{"formula": "Mo", "case": "[001]–[110] shear strain: +4.5%", "measured": "Mo (Im-3m): product of resistivity and mean free path 7.7 10⁻¹⁶ Ω m² (film, 295 K, by Fuchs' model, Fuchs-Sondheimer fit of resistivity against thickness); unstrained Mo (Im-3m): plasma energy 7.46 eV (by Drude fit to optical constants)", "xc": "DFT (PBEsol)", "N(E) within ~0.2 eV of EF [states/eV per atom]": 0.622, "Fermi-surface average of vF [10⁵ m/s]": 7.977, "isotropically averaged Drude plasma energy [eV]": 8.807, "(ρλ)_avg over directions [10⁻¹⁶ Ω m²]": 5.885, "shear component of the stress tensor [GPa]": 5.065}
{"formula": "rock-salt BaS", "sg": "Fm-3m", "measured": "volume 32.58 Å³/atom (diffraction)", "xc": "PBE+D3(BJ)", "volume per atom [Å³ per atom]": 32.3}